Computed values

In6P5As (#115); DFT-PBEsol; density: 4.929 g/cm³; mean distance to the nearest neighbour: 2.554 Å; lattice constant a: 4.182 Å; lattice constant c: 17.70 Å; mean distance from the In site to its 4 nearest neighbours: 2.559 Å
ordered Ge0.125Si0.875 (#115), (001) biaxial strain, ε = -3%; DFT-PBE; lowest optical phonon at the zone centre (negative if imaginary): 97.85 cm⁻¹
Hg3SSe2 (Imm2); DFT (LDA); volume: 27.0 Å³/atom
HfAl2SrO6 (#44), ε = -4.5% along [100], all other strain components zero; DFT-PBE; theoretical smallest direct gap: 4.094 eV
InTlSSe (#160); AM05; volume: 25.2 Å³/atom
2H-WSe2 (P63/mmc), at 2 GPa; PBE+D3(BJ); lattice constant a: 3.258 Å; lattice constant c: 12.52 Å; density: 9.864 g/cm³; mean distance to the nearest neighbour: 2.526 Å; shortest distance from Se to its first shell of neighbours: 2.526 Å; longest distance from Se to its first shell of neighbours: 2.526 Å; vs experiment: WSe2 (P63/mmc) at ambient pressure: a = 3.286 Å (synchrotron powder XRD); WSe2 (hexagonal, P63/mmc) at ambient pressure: density 9 g/cm³
beta-GaS, under biaxial strain of +1.6% in the (0001) plane, other dimensions fixed; HSE06@PBE; theoretical band gap: 2.17 eV; vs experiment: unstrained GaS (P63/mmc): band gap 2.5 eV
Nb2Ta2AsP3 (#25), +2.4% axial strain in the [100] direction; PET-OMat-S (machine-learned potential); energy relative to the unstrained cell: 6.260 meV/atom; uniaxial stress, positive in tension: 5.054 GPa
ordered MoS1.5Se0.5 (#31), (010) biaxial strain, ε = -1.5%; PBE+D3(BJ); volume: 17.5 Å³/atom
SnGe3Se4, sheet, -1.6% biaxial strain in its plane; DFT-PBE (remark: doubtful); ionization energy: 4.19 eV
InNaClI (#123); DFT-PBE; volume: 36.0 Å³/atom
Ni9Fe2Mn (#65), P = 6 GPa; DFT-PBEsol; lattice constant a: 4.905 Å; lattice constant b: 14.71 Å; lattice constant c: 3.465 Å; density: 9.232 g/cm³; mean distance to the nearest neighbour: 2.437 Å; shortest distance from Mn to its first shell of neighbours: 2.452 Å
La2AsO2 (#139); MACE-MPA-0 (machine-learned potential); lowest optical phonon at the zone centre (negative if imaginary): -34.57 cm⁻¹
orthorhombic V2O5 (#59); r²SCANh; theoretical band gap: 2.84 eV; vs experiment: band gap 2.4 eV
TaScSr2O6 (#15), (001) biaxial strain, ε = +1%; MACE-MPA-0 (machine-learned potential); volume: 13.7 Å³/atom
Si2As2O (Cmc21), -2.25% biaxial strain in the (100) plane; HSE06@PBE; theoretical smallest direct gap: 1.742 eV
C40 CrSi2, ε = +2.4% along [0001], all other strain components zero; DFT (LDA); theoretical band gap: 0.33 eV; vs experiment: unstrained CrSi2 (P6222): band gap 0.35 eV
Ba3Fe2O5F2 (I4/mmm); PBE+U; volume: 15.3 Å³/atom
Ga2Pt2Y (#139), under biaxial strain of -4.5% in the (110) plane, other dimensions fixed; RPBE; theoretical band gap: 0.00 eV
La4O3S3 (#10), P = 3 GPa; DFT-PBEsol; longest distance from S to its first shell of neighbours: 2.969 Å; change in volume: -3.809 %
Ag2Mg (#71), -1.5% axial strain in the [001] direction; DFT-r2SCAN (remark: without LO-TO splitting); top optical phonon: 224 cm-1
Al2RhIr (#123); vdW-DF; density of states within about 0.2 eV of the Fermi level: 0.293 states/eV per atom; mean Fermi velocity: 4.486 10⁵ m/s
NbW3Se2Te6 (#6); PET-MAD-S 1.6 (machine-learned potential) (remark: doubtful: it includes the strain energy of another functional's geometry); energy of formation: -0.30 eV/atom
GaInZn3O6 (#160); MACE-MPA-0 (machine-learned potential); energy of formation: -1.71 eV/atom
Ag4Li2Se3 (#164); PBE+D3(BJ); density: 6.731 g/cm³; mean distance to the nearest neighbour: 2.649 Å; lattice constant a: 4.127 Å; lattice constant c: 11.41 Å; mean distance from the Se site to its 6 nearest neighbours: 2.650 Å
ScTaO4 (Cmc21), +1.6% biaxial strain in the (100) plane, other dimensions held; DFT-PBE; theoretical band gap: 3.46 eV
AlBAs2 (#160), +1.5% axial strain in the [0001] direction; DFT (LDA); lattice constant a: 3.644 Å; lattice constant c: 18.78 Å; density: 4.330 g/cm³; mean distance to the nearest neighbour: 2.175 Å; shortest distance from As to its first shell of neighbours: 2.074 Å; longest distance from As to its first shell of neighbours: 2.482 Å
ordered Mg0.5Zn0.5O (#8); DFT-r2SCAN; volume: 11.8 Å³/atom
Ga2InP2As (#8); DFT (LDA); theoretical band gap: 0.66 eV
TiO2-II (Pbcn), +1.6% uniaxial strain along [001]; DFT-HSE06; theoretical band gap: 4.02 eV; vs experiment: TiO2 (Pbcn): optical gap 3.18 eV (nanostructure, roughly, taken as an indirect gap, at an unstated temperature, by EELS and diffuse reflectance, on a nanocrystalline powder)
simple cubic Sb; RPBE; volume: 30.9 Å³/atom; vs experiment: volume 31.55 Å³/atom (diffraction)
LaLuO3 (P3m1); SevenNet-l3i5 (machine-learned potential); volume: 14.7 Å³/atom